Ir5 Pt1 (space group Cmmm), +2% (001) biaxial strain / r²SCAN+SOC / theoretical band gap 0.0 eV
Cd1 Pt3 (space group P4/mmm) / rev-vdW-DF2 / formation energy -0.1 eV per atom
Bi1 Cl6 Li2 Rb1 (space group R-3) / DFT (PBEsol) / mean electronic relative permittivity 2.914 / long-wavelength refractive index (mean over directions) 1.707 / birefringence (extraordinary less ordinary index) -0.189
wurtzite GaP (space group P63mc) / r2SCAN meta-GGA / volume 20 Å³ per atom; vs experiment: GaP (F-43m): volume 20.24 Å³/atom (diffraction)
KRbLaBiSe4 (space group P2/m) / r2SCAN meta-GGA (remark: doubtful) / hole mass (harmonic mean over directions) 0.865 m_e
Hg2InAlBr4 (space group P1), on the lattice of Hg2InAlCl4 / HISS / theoretical band gap 0.9 eV
As1 O5 Ta1 (space group P4/nmm) / MACE-MPA-0 (machine-learned potential) (remark: without LO-TO splitting) / highest zone-center phonon 974 cm⁻¹
Cl2 La2 S1 Se1 (space group Pmn21) / optB88-vdW / formation energy -2.7 eV per atom
Ba1 Co1 P2 Rh1 (space group I-4m2) / PET-OMat-S (machine-learned potential) (remark: without LO-TO splitting) / highest zone-center phonon 367 cm⁻¹
Pb4 Se2 Te3 Zn1 (space group I-4m2) / MACE-MPA-0 (machine-learned potential) (remark: without LO-TO splitting) / highest zone-center phonon 140 cm⁻¹
Fe1 Ga1 Rh1 Zr1 (space group F-43m), +1.5% (001) biaxial strain / r2SCAN meta-GGA / volume 15 Å³ per atom
Al4 As4 Cd1 S1 (space group R3m), -0.5% (10-10) biaxial strain / SevenNet-l3i5 (machine-learned potential) / volume 24 Å³ per atom